Calculated properties

Formula	Space group	System	measured	Theory	Remark	Result
GeSi2N4	P2_1/m	+0.5% biaxial strain in the (010) plane	-	GFN1-xTB (tight binding)	-	volume per atom 12 A^3/atom
TaMnP	P4/nmm	-	-	PET-OMat-S (machine-learned potential)	-	elastic stiffness c44 110.9 GPa
TaSnSe4	-	sheet	-	r2SCAN	-	WF 5.4 eV
Ge3Si3N8	R3	-	-	PBE	-	electron effective mass 0.35 mₑ
AlB2N2As	Cm	-	-	r2SCAN+rVV10	-	volume per atom 14 A^3/atom
InGaAlP3	Cm	-	-	MACE-MPA-0 (machine-learned potential)	-	volume per atom 23 A^3/atom
Sc2In2AlN5	Cm	-	-	PET-OMat-S+D3(BJ) (machine-learned potential)	-	volume per atom 11 A^3/atom
InSbNi2O6	R3	-3% biaxial strain in the (0001) plane	unstrained InSbNi2O6 (trigonal corundum-related Ni3TeO6 type, R3): a = 5.217, c = 14.017 Å (295 K, hexagonal setting, X-ray powder diffraction)	PBEsol	-	lattice constant a 5.048 Å; c 14.48 Å; volumetric mass density 7.016 g cm⁻³; avg. NN distance r_NN 1.995 Å; smallest first-neighbour distance of indium 2.100 Å; longest center-to-vertex distance in the In coordination polyhedron 2.247 Å
GeSi3	P3m1	-	Si0.75Ge0.25 (diamond-type random alloy, Fd-3m): highest zone-centre phonon = 502 cm⁻¹ (film, 300 K, Raman scattering)	PBEsol	without LO-TO splitting	highest phonon wavenumber at q = 0 (without LO–TO splitting) 489 1/cm
Li4V3SbO8	C2/m	-	-	r2SCAN	-	net magnetization 0.1 Bohr magnetons per atom
Cu2AlGaO4	P-31m	-	-	PBEsol	-	formation energy from the elements -1.8 eV atom⁻¹
CuInSn	Cm	-	-	PBEsol	doubtful	average DOS within approximately ±0.2 eV of the Fermi level 0.328 states/eV per atom
CuGaSiO4	Cc	+1% biaxial strain in the (001) plane	-	r2SCAN+D4	-	calculated energy gap 1.0 eV
InS	-	sheet	-	LDA	-	E_vac − E_CBM 5.0 eV
Ge5SnN8	I-4	-	-	optB88-vdW	-	electron effective mass 0.17 mₑ
HfTaW4	F-43m	-	-	PBE	-	average DOS within approximately ±0.2 eV of the Fermi level 0.459 states/eV per atom